* zirconium titanium nitride Zr₅TiN₆ (P3̄m1): PBEsol atomic volume 11 Å3/atom
* aluminum nitride AlN (P4₂/mnm): PBEsol Voigt–Reuss–Hill shear modulus 96.45 GPa, Young's modulus E in the Hill approximation 247.5 GPa, energy relative to wurtzite 38.81 meV/atom, Poisson's ratio from the Hill-averaged bulk and shear moduli 0.283, Vickers hardness H_V from an empirical formula 14.56 GPa [experiment: AlN (P63mc): shear modulus 130.8 GPa; AlN (hexagonal, P63mc): Young's modulus 308 GPa (ceramic), Poisson's ratio 0.25 (ceramic); AlN (wurtzite, P63mc): Vickers hardness 12 GPa (ceramic, 298 K)]
* Ca-Cu compound CaCu (R3̄m): MS1 (remark: doubtful) average band velocity magnitude at E_F 5.446 10⁵ m/s
* CsK4H5 (C2/m), -1.5% biaxial strain in the (001) plane, other dimensions held: PBEsol strain energy per atom 1.157 meV/atom, mean biaxial stress (tension positive) -0.538 GPa
* Zn-Ni-In compound ZnNi₂In (P6₃/mmc): HSE06 N(E) within ~0.2 eV of E_F 0.391 states/eV per atom
* Al₂AsGa₃Sb₄ (Imm2): PET-OMat-S (machine-learned potential) atomic volume 29 Å3/atom
* CaCl₆GeNa₂ (R3), at 0.5 GPa: r2SCAN a-axis lattice constant 6.888 angstrom, cell length c 18.45 angstrom, ρ_calc 2.440 g/cm3, average distance from each atom to its closest neighbor 2.689 angstrom, shortest Ge–neighbor distance in the first coordination shell 2.665 angstrom, largest Ge–ligand distance in the first coordination shell 2.690 angstrom
* magnesium lanthanum mercury phosphide Mg₂LaHgP₃ (P6₃/mmc): CAM-B3LYP computed electronic band gap 2.9 eV
* K3Sb (P63/mmc): PBEsol+D3(BJ) atomic volume 39 Å3/atom [experiment: volume 42.02 Å³/atom (diffraction)]
* PbSSeSn (R3̄m), -2% biaxial strain in the (0001) plane: r2SCAN+rVV10 computed electronic band gap 0.0 eV
* Al2Co3RhNi2 (Fmmm): PBEsol average bond length from Rh to its 12 closest atoms 2.535 angstrom
* Mn-Bi compound MnBi₂ (Pnnm): PBEsol+DMFT (remark: not the ground state) maximum long-time d-shell magnetic moment in the paramagnetic phase 3.044 μ_B, largest instantaneous d-shell moment m_inst 3.276 μ_B